At the PBEsol level, VPt3 (Pm-3m, cubic) (P = 6 GPa) shows an a-axis lattice constant of 3.842 Å, a ρ_calc of 18.63 g/cm^3, an avg. NN distance rNN of 2.717 Å, a minimum distance from V to its nearest neighbors of 2.717 Å, a distance from V to its farthest first-shell neighbor of 2.717 Å and a ΔV/V0 of -2.044 %. When VPt3 (Pm-3m) at ambient pressure is measured, a = 3.87 Å (diffraction). At the r²SCAN level, PbGeTeO6 (P-6c2, hexagonal) shows an a-axis lattice constant of 5.096 Å, a lattice parameter c of 10.99 Å, a ρ_calc of 6.763 g/cm^3 and an avg. NN distance rNN of 1.983 Å. At the r²SCAN level, copper cyanide (P6mm, hexagonal) (ε_biax = +1.2% in the (11-20) plane) shows an a-axis lattice constant of 3.406 Å, a lattice parameter c of 4.841 Å, a ρ_calc of 3.083 g/cm^3, an avg. NN distance rNN of 1.389 Å, a minimum distance from N to its nearest neighbors of 1.166 Å and a distance from N to its farthest first-shell neighbor of 1.166 Å. When unstrained CuCN (monoclinic) is measured, the density is 2.92 g/cm³. According to PBEsol, Co3Pt (I4/mmm) has an a-axis lattice constant of 3.608 Å, a lattice parameter c of 14.40 Å, a ρ_calc of 13.18 g/cm^3 and an avg. NN distance rNN of 2.547 Å. According to r²SCAN, Hf9Ni11 (I4/m, tetragonal) has an a-axis lattice constant of 9.811 Å, a lattice parameter c of 6.383 Å, a ρ_calc of 12.17 g/cm^3, an avg. NN distance rNN of 2.610 Å, a minimum distance from Ni to its nearest neighbors of 2.589 Å and a distance from Ni to its farthest first-shell neighbor of 3.092 Å. In experiments on it, a = 9.79, c = 6.53 Å (XRD). According to r²SCAN, MgCd2Hg2Te5 (C2/m) (at 4 GPa) has an a-axis lattice constant of 13.95 Å, a unit-cell edge length b of 4.165 Å, a lattice parameter c of 10.28 Å, a ρ_calc of 8.142 g/cm^3, an avg. NN distance rNN of 2.927 Å and a minimum distance from Cd to its nearest neighbors of 2.950 Å. At the r²SCAN level, GeSi13 (Cm) shows an a-axis lattice constant of 16.80 Å, a unit-cell edge length b of 3.858 Å, a lattice parameter c of 9.444 Å, a ρ_calc of 2.560 g/cm^3, an avg. NN distance rNN of 2.356 Å and a lattice parameter β (conventional cell) of 112.0 deg. At the r2SCAN+D3(BJ) level, C2N2Se (Cmce, orthorhombic) (P = 8 GPa) shows an a-axis lattice constant of 8.799 Å, a unit-cell edge length b of 6.473 Å, a lattice parameter c of 10.53 Å, a ρ_calc of 2.903 g/cm^3, an avg. NN distance rNN of 1.286 Å and a minimum distance from Se to its nearest neighbors of 1.833 Å. At the r²SCAN level, Bi3RuFe2O9 (P-3m1) shows an a-axis lattice constant of 5.579 Å, a lattice parameter c of 6.935 Å, a ρ_calc of 8.738 g/cm^3 and an avg. NN distance rNN of 2.056 Å. At the PBEsol level, Ba7In3O2 (Cmmm, orthorhombic) shows an a-axis lattice constant of 5.332 Å, a unit-cell edge length b of 26.18 Å, a lattice parameter c of 5.482 Å, a ρ_calc of 5.806 g/cm^3 and an avg. NN distance rNN of 2.897 Å. At the PBEsol level, EuSrTi2O6 (I-42m) shows an a-axis lattice constant of 5.456 Å, a lattice parameter c of 7.842 Å, a ρ_calc of 6.135 g/cm^3, an avg. NN distance rNN of 2.073 Å, a minimum distance from Sr to its nearest neighbors of 2.570 Å and a distance from Sr to its farthest first-shell neighbor of 2.954 Å. At the rev-vdW-DF2 level, SnVMoS6 (P3m1, trigonal) (P = 4 GPa) shows an a-axis lattice constant of 3.355 Å, a lattice parameter c of 16.38 Å, a ρ_calc of 4.763 g/cm^3, an avg. NN distance rNN of 2.438 Å, a minimum distance from Mo to its nearest neighbors of 2.438 Å and a distance from Mo to its farthest first-shell neighbor of 2.438 Å.